Compound; Space group; experiment; Theory; Bulk modulus B [GPa]
Ag3Pb2Cl7; Cm; -; r2SCAN+rVV10; 43
hafnium nitride; P6̄m2; HfN (Fm-3m): bulk modulus 260 GPa; r²SCAN; 252
Ca₃Cu₂O₅; Immm; -; r²SCAN; 129
Hg5Re2O10; P21/c; -; r2SCAN+rVV10; 43
MgMnF₅; P1̄; -; r2SCAN+U; 61
clinopyroxene NaMnGe₂O₆; -; -; r2SCAN+U; 93
Mg₂Ga₂TeS₄; P3̄m1; -; r2SCAN+rVV10; 44
Ta₅Ga₂Sn; Fmmm; -; r²SCAN; 190
VCoB3; Cmcm; -; r²SCAN; 307
Sc5Si6; Cmmm; -; r²SCAN; 106
Gd₃Co₃Ga; Cmcm; -; r²SCAN; 75
Y₂MnFeO₆; P2₁/c; -; r2SCAN+U; 179